crystal & symmetry & system & lab value & theory & remark & result \\
\hline
bcc Ni & - & - & - & DFT-PBE & doubtful: the cell is unstable against strain in DFT & elastic stiffness constant C11 142.1 GPa; elastic stiffness constant C12 212.1 GPa; elastic stiffness constant C44 152.5 GPa \\
NaCsHI & P4mm & - & - & DFT-PBE & - & elastic stiffness constant C11 20.22 GPa; elastic stiffness constant C12 5.05 GPa; elastic stiffness constant C13 3.65 GPa; elastic stiffness constant C33 24.37 GPa; elastic stiffness constant C44 -0.90 GPa \\
CrHfN2 & P-3m1 & - & - & SevenNet-l3i5 (machine-learned potential) & - & elastic stiffness constant C11 266.9 GPa; elastic stiffness constant C12 69.41 GPa; elastic stiffness constant C13 45.14 GPa; elastic stiffness constant C33 340.0 GPa; elastic stiffness constant C44 -27.80 GPa \\
MoCo & Pm-3m & - & - & CHGNet 0.3.0 (machine-learned potential) & doubtful: the cell is unstable against strain in DFT & elastic stiffness constant C11 121.6 GPa; elastic stiffness constant C12 234.0 GPa; elastic stiffness constant C44 48.14 GPa \\
PtAl4 & I4/m & - & - & MACE-MPA-0 (machine-learned potential) & - & elastic stiffness constant C11 183.3 GPa; elastic stiffness constant C12 111.9 GPa; elastic stiffness constant C13 95.36 GPa; elastic stiffness constant C33 170.9 GPa; elastic stiffness constant C44 0.07 GPa \\
AlAg3Na & P6/mmm & - & - & PET-MAD-S 1.6 (machine-learned potential) & - & elastic stiffness constant C11 108.0 GPa; elastic stiffness constant C12 42.96 GPa; elastic stiffness constant C13 36.39 GPa; elastic stiffness constant C33 139.0 GPa; elastic stiffness constant C44 -1.72 GPa \\
Cu3TaTi2 & P3m1 & - & - & EAM (force field) & - & elastic stiffness constant C11 94.54 GPa; elastic stiffness constant C12 144.1 GPa; elastic stiffness constant C13 54.29 GPa; elastic stiffness constant C33 174.9 GPa; elastic stiffness constant C44 26.59 GPa \\
Ba2ZrPbO6 & I4/m & - & - & DFT-PBEsol & doubtful: the cell is unstable against strain in DFT & elastic stiffness constant C11 226.9 GPa; elastic stiffness constant C12 85.99 GPa; elastic stiffness constant C13 91.70 GPa; elastic stiffness constant C33 262.2 GPa; elastic stiffness constant C44 -15.49 GPa \\
ordered Sn0.5Ge0.5S & P4/nmm & - & - & DFT (LDA) & - & elastic stiffness constant C11 8.73 GPa; elastic stiffness constant C12 69.24 GPa; elastic stiffness constant C13 17.22 GPa; elastic stiffness constant C33 35.58 GPa; elastic stiffness constant C44 2.81 GPa \\
B2 TiAu & Pm-3m & - & - & DFT (LDA) & doubtful & elastic stiffness constant C11 160.1 GPa; elastic stiffness constant C12 181.5 GPa; elastic stiffness constant C44 57.71 GPa \\
SnAuAg2 & P3m1 & - & - & PET-OMat-S (machine-learned potential) & - & elastic stiffness constant C11 78.62 GPa; elastic stiffness constant C12 77.21 GPa; elastic stiffness constant C13 61.41 GPa; elastic stiffness constant C33 128.4 GPa; elastic stiffness constant C44 7.14 GPa \\
Zn2AuMg & Fm-3m & - & - & PET-OMat-S (machine-learned potential) & - & elastic stiffness constant C11 70.12 GPa; elastic stiffness constant C12 91.24 GPa; elastic stiffness constant C44 53.94 GPa \\
Ga8Zr & I4/mmm & - & - & PET-OMAD-S (machine-learned potential) & - & elastic stiffness constant C11 55.05 GPa; elastic stiffness constant C12 135.0 GPa; elastic stiffness constant C13 50.36 GPa; elastic stiffness constant C33 110.0 GPa; elastic stiffness constant C44 -12.97 GPa \\
ScBN2 & P3m1 & - & - & DFT-PBE & doubtful: the cell is unstable against strain in DFT & elastic stiffness constant C11 -17680 GPa; elastic stiffness constant C12 17970 GPa; elastic stiffness constant C13 140.1 GPa; elastic stiffness constant C33 392.4 GPa; elastic stiffness constant C44 -1734 GPa \\
TiO2 & P42/nmc & - & - & MACE-MPA-0+D3(BJ) (machine-learned potential) & doubtful: the cell is unstable against strain in DFT & elastic stiffness constant C11 185.5 GPa; elastic stiffness constant C12 312.6 GPa; elastic stiffness constant C13 31.40 GPa; elastic stiffness constant C33 118.4 GPa; elastic stiffness constant C44 -265.7 GPa \\
3C-Ag & - & - & C11 124 GPa (single crystal, 300 K), Poisson's ratio 0.379 (polycrystal, drawn rod, static lateral contraction), longitudinal speed of sound 3.65 km/s (polycrystal, 295 K) & DFT-PBEsol & doubtful & elastic stiffness constant C11 143.4 GPa; VRH Poisson's ratio 0.365; speed of sound (longitudinal, polycrystalline) 3.925 km/s \\
YGa2Al3N6 & P3m1 & - & - & PET-OMAD-S (machine-learned potential) & - & elastic stiffness constant C11 285.7 GPa; elastic stiffness constant C12 109.0 GPa; elastic stiffness constant C13 97.90 GPa; elastic stiffness constant C33 310.6 GPa; elastic stiffness constant C44 -349.8 GPa \\
Na2O & P63/mmc & - & - & SevenNet-0 (machine-learned potential) & doubtful: the cell is unstable against strain in DFT & elastic stiffness constant C11 58.12 GPa; elastic stiffness constant C12 77.37 GPa; elastic stiffness constant C13 20.00 GPa; elastic stiffness constant C33 35.64 GPa; elastic stiffness constant C44 31.90 GPa \\
face-centered tetragonal In & - & - & C11 45.3 GPa (tetragonal, single crystal), C12 39.5 GPa (single crystal, 293 K), C13 41.2 GPa (tetragonal, single crystal), C33 45.15 GPa (tetragonal, single crystal, 300 K, adiabatic), C44 6.5 GPa (tetragonal, single crystal, 298 K, adiabatic) & PET-OMat-S (machine-learned potential) & - & elastic stiffness constant C11 55.62 GPa; elastic stiffness constant C12 17.81 GPa; elastic stiffness constant C13 31.16 GPa; elastic stiffness constant C33 48.34 GPa; elastic stiffness constant C44 22.05 GPa \\
IrRu & Pm-3m & - & - & DFT-PBE & doubtful: the cell is unstable against strain in DFT & elastic stiffness constant C11 -62.90 GPa; elastic stiffness constant C12 450.7 GPa; elastic stiffness constant C44 182.8 GPa \\
AgNi2Ge & Fm-3m & lattice parameters set to Ni2ZnGe values & - & MACE-MPA-0 (machine-learned potential) & - & elastic stiffness constant C11 235.3 GPa; elastic stiffness constant C12 238.2 GPa; elastic stiffness constant C44 38.85 GPa \\
Sn2N2S & P63/mmc & - & - & PET-MAD-S 1.6 (machine-learned potential) & doubtful: the cell is unstable against strain in DFT & elastic stiffness constant C11 135.8 GPa; elastic stiffness constant C12 228.1 GPa; elastic stiffness constant C13 101.8 GPa; elastic stiffness constant C33 200.9 GPa; elastic stiffness constant C44 -38.87 GPa \\
LaAlO3 & P3m1 & - & - & MACE-MPA-0 (machine-learned potential) & doubtful: the cell is unstable against strain in DFT & elastic stiffness constant C11 146.2 GPa; elastic stiffness constant C12 106.7 GPa; elastic stiffness constant C13 28.78 GPa; elastic stiffness constant C33 24.33 GPa; elastic stiffness constant C44 31.82 GPa \\
Ag2Hg & P6/mmm & - & - & MACE-MPA-0 (machine-learned potential) & - & elastic stiffness constant C11 91.24 GPa; elastic stiffness constant C12 70.98 GPa; elastic stiffness constant C13 39.87 GPa; elastic stiffness constant C33 135.4 GPa; elastic stiffness constant C44 -1.06 GPa \\